Calculated properties

PBEsol run on rhombohedral potassium hexafluoroarsenate(V) (No. 148) finished: density = 3.318 g/cm³, mean distance to the nearest neighbour = 1.902 Å, lattice constant a = 7.401 Å, lattice constant c = 7.217 Å, mean distance from the K site to its 12 nearest neighbours = 2.914 Å [expt.: a = 7.348, c = 7.274 Å (291 K, diffraction)]
rev-vdW-DF2 run on trigonal Ga3B3N5As (No. 156), under an applied pressure of 2 GPa finished: volume = 10 Å³/atom
r²SCAN run on kalsilite (KAlSiO4) (No. 173) finished: lattice constant a = 5.151 Å, lattice constant c = 8.780 Å, density = 2.603 g/cm³, mean distance to the nearest neighbour = 1.826 Å [expt.: a = 5.1, c = 8.7 Å (kalsilite), density = 2.625 g/cm³ (kalsilite, natural mineral, 2.1% Na2O, 1.6% Fe2O3)]
EAM (force field) run on tetrataenite (NiFe), +1% isotropic strain within the (001) plane (remark: without LO-TO splitting) finished: highest zone-center phonon = 518 cm-1